Crystal	Symmetry	System	Method	Remark	Result	experiment
Cu3Ga	No. 194	-	r²SCAN	-	cell volume per atom 12.1 Å³ per atom	-
ordered Na2Ga0.5Al0.5TaO5	No. 26	-	r²SCAN	-	density ρ 5.40 g/cm3; formation energy with respect to competing phases 23 meV/atom; cohesive energy 5.73 eV per atom	-
Ti5V2O13	No. 2	temperature: 300	Boltzmann equation in r²SCAN	-	average phonon broadening relative to mode frequency at 300 K from the BTE with the r2SCAN functional 3.66 %; relative coherence contribution to the lattice thermal conductivity at 300 K (BTE, r2SCAN) 31.80 %	-
Mn2AlHfSiN5	No. 4	-	HSE	-	theoretical band gap 3.13 eV	-
CaP2N4	P21	wavelength: 193, thickness: 2000, diameter: 80, bias: 5, gap: HSE06, bands: semilocal	AMSET (on r²SCAN's bands)	-	electron mobility in the photodiode 9.3 cm2/V·s; hole drift mobility in the photodiode 5.1 cm2/V·s	-
CdMn4S5	No. 87	-	r²SCAN	-	magnetic moment per atom 0.00 μ_B/atom	-
CuAuSiTe3	No. 9	-	HSE	-	theoretical band gap 0.86 eV	-
GaAlO3	No. 161	-	r²SCAN	-	magnetic moment per atom 0.00 μ_B/atom	-
CsZn2As2	I4/mmm	(001) surface	r²SCAN	-	γ_surf 0.28 J m-2	-
BaZnSnWO6	No. 160	-	the Bethe-Salpeter equation (on r²SCAN's bands)	-	BSE-calculated electron–hole binding energy of the lowest-lying spin-singlet exciton 0.727 eV; exciton singlet–triplet splitting 116.2 meV; oscillator strength of the first bright exciton along its strongest polarization direction 1.7 per nm³; total oscillator strength f_tot of the first bright exciton 0.57 per nm³; splitting between the lowest singlet and the first non-dark singlet 0.000 meV; energy difference ΔE between the lowest bright exciton and the lowest singlet state 0.000 meV	-
La3MgO	Pm-3m	-	r²SCAN+rVV10	-	principal plasma energy ratio ħω_p,mid/ħω_p,max 1; α_sol (flat surface) 37 %; luminous transmittance in daylight (200 nm film) 0.00 %; plasmonic FOM (−Re ε/Im ε) at 555 nm 0.79; 555 nm reflectivity 67 %; variation of reflectance R with polarisation at 555 nm 0 points	-
chalcopyrite MgGeSb2	-	temperature: 900, bands: hse06, carriers: electrons, doping: 19	AMSET without the carriers' screening of phonons (r²SCAN's bands fitted to HSE06's, with spin-orbit coupling)	-	polar optical phonon scattering rate of electrons in the pure crystal at 900 K 31.4 per ps; Seebeck coefficient calculated with AMSET at 900 K and an electron concentration of 10¹⁹ cm⁻³ -447 μV/K	-
NbGe2	No. 63	-	r²SCAN	-	enthalpy of formation -0.19 eV per atom	NbGe2 (P6222): formation enthalpy = -20.8 kcal/mol (298 K)
SrCu10O6	No. 14	-	r²SCAN+U	-	magnetic moment per atom 0.00 μ_B/atom	-
ordered LaTa0.5Nb0.5O4	No. 8	-	r²SCAN	-	density ρ 6.88 g/cm3; formation energy with respect to competing phases 19 meV/atom; cohesive energy 7.20 eV per atom	-
rock-salt InSe	-	-	r²SCAN+rVV10	-	cell volume per atom 24.8 Å³ per atom	-
BeAl3As3Se(110) surface	No. 31	-	r²SCAN	-	γ_surf 0.63 J m-2	-
TiRu7O16	No. 71	-	r²SCAN, harmonic	-	maximum phonon wavenumber at the r2SCAN level 729 1/cm; r2SCAN minimum phonon frequency ω_min over cell-doubling modes (< 0 if imaginary) 23 1/cm; band-edge frequency ratio f_upper/f_lower of the first phononic bandgap calculated with r2SCAN (1 if no gap exists) 1.03; volumetric heat capacity at 298 K in the harmonic approximation (r2SCAN) 2.89 MJ/(m³·K)	-
Ca4Pd3Ag(110) surface	No. 229	-	r²SCAN	-	γ_surf 0.73 J m-2	-
HfV3O8	Pc	-	r²SCAN+U	the magnetic order is undecided	magnetic moment per atom 0.08 μ_B/atom	-
Cs5ScWO4(BO3)2(101) surface	No. 4	-	r²SCAN	-	γ_surf 0.25 J m-2	-
Bi3Sb	No. 160	-	r²SCAN, with independent particles	-	thin-film extinction coefficient (k) at λ = 193 nm 1.41; 193 nm refractive index (RI) of the film 0.98	-
TaV3B6	No. 38	spin-orbit: if heavy	the Boltzmann equation for a metal (on r²SCAN's electron-phonon coupling, with PBEsol's spin-orbit correction)	-	resistivity due to electron-phonon scattering at 300 K 16.77 μΩ·cm; r2SCAN electron-phonon resistivity at 300 K in the lowest-resistivity direction, including any SOC correction 13.61 μΩ·cm; maximum-to-minimum directional resistivity ratio from r2SCAN with any spin-orbit coupling correction 1.72; electronic mean free path ℓ at T = 300 K from r²SCAN, with any spin–orbit coupling correction included 7.2 nm; r2SCAN Drude scattering time τ of electrons at 300 K, including any SOC correction 15.1 fs; line resistivity at 8 nm linewidth and 300 K (square cross-section, r2SCAN with any spin-orbit coupling correction) 23.9 μΩ·cm	-
LuCl3	R-3c	-	r²SCAN0	-	theoretical band gap 7.30 eV	-
Rb2Sc(HPO3)2Cl	No. 164	-	r²SCAN	-	enthalpy of formation -2.30 eV per atom	-
LiInO2	Pna21	-	HSE	-	theoretical band gap 3.19 eV	LiInO2 (I41/amd): optical gap = 4.0 eV (from a Tauc plot, at an unstated temperature, by diffuse reflectance, on a powder)
TiSi2O6	No. 5	-	r²SCAN	-	bulk modulus 23 GPa	-
Ta2C	No. 58	-	r²SCAN	-	hyperbolic bandwidth 0.00 eV; CIELAB chroma 2; CIELAB lightness 75; redness (a*) 2; b* component in CIE L*a*b* color space 1; plasma energy (minimum over polarisation directions) 3.22 eV	-
Cs2BeGeTe4	Cc	(11-1) surface	r²SCAN+rVV10	may be polar	γ_surf 0.29 J m-2	-
Sc4SiPS2(001) surface	No. 139	-	GGA-PBEsol	-	γ_surf 0.87 J m-2	-
GdWN3	No. 33	-	r²SCAN, with HSE06's ε∞	-	ε(0) 56.0	-
Pt12Ga3Sb	P4/mmm	(114) surface	r²SCAN	-	work function 5.15 eV	-